* K₄P₂Zn (No. 166), (112̄0) face, 8.5 Å thick film: r2SCAN electron affinity (EA) 2.20 eV
* AlAs₂In₂Sb (No. 44), (100) face, 8.5 Å thick film: PW91 electron affinity (EA) 3.95 eV
* AlN, (001)-oriented film, with a thickness of about 8 Å: rSCAN electron affinity (EA) 1.23 eV
* AsBInN (No. 160), (112̄0) face, 6.9 Å thick film: PBE electron affinity (EA) 4.35 eV
* AlGa₂NP₂ (No. 8), (010) face, 7.3 Å thick film: rSCAN electron affinity (EA) 3.80 eV
* Cd5S2Se2Te (I-4m2), (100) surface, 8.6 Å film: PBE+D3 electron affinity (EA) 4.21 eV
* 4H-SiC (P63mc), (10-10) surface, 10.7 Å film, hydrogen-capped: HSE06@PBE electron affinity (EA) 2.03 eV
* vacancy-ordered double perovskite Cs₂I₆Sn, (111) face, 7.0 Å thick film: PBE electron affinity (EA) 5.06 eV
* BiSbSnTe₄, V(Te)[0] center (next to 3 Sb and 3 Sn) in a sheet, 28-atom supercell: PBE+D3(BJ) electron affinity (EA) 4.15 eV
* Al₂As₃Ga, (100)-oriented film, around 8 Å thick, {110} surface in the parent cubic setting, substitutional P on the outermost As sites: revPBE electron affinity (EA) 4.09 eV
* Cs₂S₃ (No. 36), (100) face, 7.6 Å thick film: PBE electron affinity (EA) 2.03 eV
* CdCl₂ (No. 166), 2D sheet, layer count 1: PBE+D3(BJ) electron affinity (EA) 4.02 eV
* β-Ga₂O₃, (100) face, 12.1 Å thick film: PBE+D3 electron affinity (EA) 5.05 eV; vs measured: electron affinity 4 eV (single crystal, (100) face, photoemission spectroscopy)
* AuBr (P42/ncm), sheet, 2 layers: LDA electron affinity (EA) 3.98 eV
* SeZn, (110)-oriented film, thickness ~12 Å, O replacing the outermost Se atoms: HSE06@PBE electron affinity (EA) 4.44 eV
* O₂Ti, (001)-oriented film, thickness ~9 Å, S replacing the outermost O atoms: PBEsol electron affinity (EA) 5.20 eV
* MgZnSe2 (R3m), (11-20) surface, 8.3 Å film: HSE06@PBE electron affinity (EA) 3.51 eV
* Cd₂MgO₆Zn₃ (No. 157), (101̄0) face, 5.1 Å thick film: r2SCAN electron affinity (EA) 4.04 eV
* Al₂Ga₃PSb₄ (No. 44), (100) face, 4.2 Å thick film: PBE electron affinity (EA) 4.19 eV
* Al₂CS (No. 160), (112̄0) face, 5.2 Å thick film: PBE electron affinity (EA) 4.33 eV
* orthorhombic PdS2 (Pbca), (010) surface, 5.6 Å film: PBEsol electron affinity (EA) 4.87 eV
* rhombohedral GeSe (R3m), sheet, 1 layer: rev-vdW-DF2 (remark: doubtful) electron affinity (EA) 3.98 eV; vs measured: GeSe (Pnma): electron affinity 4.27 eV (ionisation energy less the band gap)
* GeTe, (112̄0)-oriented film, thickness ~13 Å, Pb replacing the outermost Ge atoms: RPBE electron affinity (EA) 3.49 eV
* AlPS₄ (No. 82), (100) face, 11.1 Å thick film: r2SCAN electron affinity (EA) 4.48 eV